| compound | space group | observed | functional | average volume per atom [Å^3/atom] |
|---|---|---|---|---|
| Zn2MoO4(SeO3) | P21 | volume = 13.87 Å³/atom (293 K, diffraction) | rev-vdW-DF2 | 14.1 |
| Co1 Sc2 | I4/mcm, no. 140 | volume = 19.04 Å³/atom (diffraction) | r2SCAN+D3 | 18.3 |
| Lu5 Sn3 | P63/mcm, no. 193 | - | GGA-PBE | 26.5 |
| calcite-type VBO3 | - | volume = 8.64 Å³/atom (diffraction) | revPBE+D3 | 8.9 |